First-principles data

compound & space group & system & measured & method & result \\
\hline
Al$_3$PAs$_2$ & No. 156 & +2% biaxial strain in the (10-10) plane & - & PBEsol & c 9.920 angstrom; calculated density 3.191 g/cm³; mean nearest-neighbor separation 2.429 angstrom; shortest bond length from Al to its first coordination sphere 2.405 angstrom; distance from Al to its farthest first-shell neighbor 2.495 angstrom; ε$_{zz}$ (z normal to the (10$\bar{1}$0) plane) -1.337 % \\
hexagonal close-packed metallic lithium & - & +1.5% uniaxial strain along [0001] & unstrained Li (P63/mmc): volume = 21.34 Å³/atom (78 K, diffraction) & r2SCAN & V/N 21.3 Å^3/atom \\